| compound | space group | system | functional | remark | average volume per atom [A^3/atom] | observed |
|---|---|---|---|---|---|---|
| SnWO5 | Pmc21, no. 26 | - | PBEsol | - | 13 | - |
| Ge-IV | - | at 1 GPa | SevenNet-0 (machine-learned potential) | - | 21 | Ge (Fd-3m) at ambient pressure: volume = 22.64 Å³/atom (298 K, diffraction) |
| SbNbC2 | P63mc, no. 186 | - | PBEsol | doubtful: it relaxed to a cell whose proportions differ from the given one's by over 8% | 18 | - |
| Al4PAs3 | Pmm2 | +2% biaxial strain in the (001) plane | PBEsol | - | 23 | - |
| ordered WGe0.5Si1.5 | Amm2, no. 38 | -1.5% biaxial strain in the (001) plane | PBEsol | - | 13 | - |
| InGaP2 | P3m1 | - | PBE | - | 24 | - |
| BaCa2As2 | P-3m1, no. 164 | - | PET-OMat-S (machine-learned potential) | - | 34 | - |
| PbGePBi | R3m, no. 160 | - | PBE | - | 32 | - |
| ZrOHCl | Pmm2, no. 25 | +1.6% biaxial strain in the (001) plane | CHGNet 0.3.0 (machine-learned potential) | doubtful: it relaxed to a cell whose proportions differ from the given one's by over 8% | 14 | - |
| Ni3MgO4 | Pm-3n, no. 223 | - | PET-OMat-S (machine-learned potential) | - | 10 | - |
| Mo2CoNiSi2 | R-3m | +0.75% uniaxial strain along [11-20] | PBEsol | - | 14 | - |
| HfZrNbN3 | I4mm, no. 107 | +1% biaxial strain in the (001) plane | r2SCAN | - | 12 | - |
| TiMg | Pm-3m, no. 221 | - | PBEsol | - | 18 | - |
| Ni3Au3Al2 | R3m, no. 160 | at 20 GPa | EAM (force field) | - | 13 | - |
| beta-Y2Si2O7 | C2/m, no. 12 | - | r2SCAN+rVV10 | - | 13 | volume = 12.92 Å³/atom (280 K, diffraction) |
| Li2Zn2PAs | R3m | +1.2% biaxial strain in the (0001) plane | CHGNet 0.3.0 (machine-learned potential) | - | 17 | - |
| Pb2AsTaO6 | Amm2 | - | PBEsol | - | 15 | - |
| HfSi3C2Ge2 | P3m1, no. 156 | at 6 GPa | rev-vdW-DF2 | - | 15 | - |
| ordered In0.2Al0.8Sb | R3m, no. 160 | - | PET-OMAD-S (machine-learned potential) | - | 30 | - |
| MnFe2Al | I4/mmm | at 6 GPa | PBEsol | - | 11 | - |
| Au2AgInSn | P-6m2, no. 187 | - | PBE | - | 23 | - |
| Cu2AuIn | F-43m, no. 216 | at 4 GPa | r2SCAN+D3(BJ) | - | 15 | - |
| SnGeSSe3 | P3m1 | - | PBE+D3(BJ) | - | 23 | - |
| ordered In0.2Ga0.4Al0.4P | R3m, no. 160 | -1.5% biaxial strain in the (11-20) plane | GFN1-xTB (tight binding) | - | 22 | - |
| ordered Hg0.5Cd0.5Se | P3m1, no. 156 | - | Stillinger-Weber (force field) | - | 28 | - |
| ZrGeO4 | Pmn21, no. 31 | +3% biaxial strain in the (100) plane | rigid-ion Morse (force field) | - | 11 | unstrained ZrGeO4 (I41/a): volume = 10.41 Å³/atom (diffraction) |
| NbWV2O8 | Cmm2 | +1.2% biaxial strain in the (100) plane | SevenNet-0 (machine-learned potential) | doubtful: it relaxed to a cell whose proportions differ from the given one's by over 8% | 12 | - |
| SrPb3 | Pm-3m, no. 221 | -3% biaxial strain in the (001) plane | r2SCAN | - | 30 | unstrained SrPb3 (P4/mmm): volume = 30.84 Å³/atom (diffraction) |
| BaAg2TiSe4 | I222, no. 23 | -1% biaxial strain in the (001) plane | PET-MAD-S 1.6 (machine-learned potential) | - | 27 | - |
| ordered HgS0.25Te0.5Se0.25 | Pmm2, no. 25 | - | r2SCAN | - | 32 | - |
| Li5F3Cl2 | R-3m | at 3 GPa | LDA | - | 10 | - |
| Fe2CoNi | P4mm, no. 99 | +0.75% uniaxial strain along [100] | MACE-MPA-0 (machine-learned potential) | - | 12 | - |